{"formula": "Hf3TiZr4O4", "sg": "P3m1, No. 156", "xc": "MACE-MPA-0 (machine-learned potential)", "bulk modulus [GPa]": 183}
{"formula": "ZrTi3Si4O16", "sg": "C2, No. 5", "xc": "rigid-ion Morse (force field)", "remark": "doubtful: it relaxed to a cell whose proportions differ from the given one's by over 8%", "bulk modulus [GPa]": 139}
{"formula": "NiCu4", "sg": "I4/mmm", "xc": "EAM (force field)", "bulk modulus [GPa]": 145}
{"formula": "Hf2STe3", "sg": "P-3m1, No. 164", "xc": "MACE-MPA-0+D3(BJ) (machine-learned potential)", "bulk modulus [GPa]": 27}
{"formula": "PtTeSe2S2", "sg": "P1, No. 1", "xc": "r²SCAN+D3(BJ)", "bulk modulus [GPa]": 32}
{"formula": "BaSrCa2Zn4Sn4", "sg": "C2/m, No. 12", "xc": "PET-OMat-S (machine-learned potential)", "bulk modulus [GPa]": 37}
{"formula": "Y3Au2Zn", "sg": "P4/mmm, No. 123", "xc": "GGA-PBEsol", "bulk modulus [GPa]": 84}
{"formula": "SrAuZn", "sg": "Pnma, No. 62", "xc": "GGA-PBEsol", "bulk modulus [GPa]": 56}
{"formula": "SrRuSn3", "sg": "I4mm, No. 107", "xc": "PET-OMat-S (machine-learned potential)", "remark": "doubtful: the cell is unstable against strain in DFT", "bulk modulus [GPa]": 59}
{"formula": "BaPdNiZn", "sg": "R3m, No. 160", "xc": "GGA-PBEsol", "bulk modulus [GPa]": 59}
{"formula": "HfTi3MoIr3", "sg": "C2/c, No. 15", "xc": "MACE-MPA-0 (machine-learned potential)", "bulk modulus [GPa]": 201}
{"formula": "Pt2NiCu3", "sg": "C2/m, No. 12", "xc": "PET-OMat-S (machine-learned potential)", "bulk modulus [GPa]": 181}
{"formula": "Y2Nb2C3", "sg": "C2/m, No. 12", "xc": "GGA-PBEsol", "bulk modulus [GPa]": 154}
{"formula": "In6As5P", "sg": "P31m, No. 157", "xc": "r²SCAN", "bulk modulus [GPa]": 59}
{"formula": "Cd2Si2PAs3", "sg": "C2, No. 5", "xc": "GGA-PBEsol", "bulk modulus [GPa]": 72}
{"formula": "Sr3Au2SnPb3", "sg": "Cm, No. 8", "xc": "MACE-MPA-0 (machine-learned potential)", "remark": "doubtful: this method may have relaxed the cell to another structure than the given one", "bulk modulus [GPa]": 31}
{"formula": "Ti3AlC", "sg": "Pm-3m, No. 221", "experiment": "bulk modulus = 140.4 GPa (powder)", "xc": "HSE", "bulk modulus [GPa]": 171}
{"formula": "Rb3TeF", "sg": "Pm-3m", "xc": "HSE", "bulk modulus [GPa]": 19}
{"formula": "Sr2PrSbO6", "sg": "P21/c, No. 14", "xc": "SevenNet-l3i5 (machine-learned potential)", "bulk modulus [GPa]": 121}
{"formula": "Ca3PBr2Cl", "sg": "P4/mmm, No. 123", "xc": "vdW-DF2", "bulk modulus [GPa]": 38}
{"formula": "HfCoGe", "sg": "P-62m, No. 189", "xc": "SevenNet-l3i5 (machine-learned potential)", "bulk modulus [GPa]": 167}
{"formula": "HfTi5NbN7", "sg": "Imm2, No. 44", "xc": "PET-OMAD-S (machine-learned potential)", "bulk modulus [GPa]": 266}
{"formula": "Sr2Au3Ag", "sg": "Cm", "xc": "GGA-PBEsol", "bulk modulus [GPa]": 64}
{"formula": "KMgSbBr5Cl", "sg": "P1, No. 1", "xc": "GGA-PBEsol", "bulk modulus [GPa]": 13}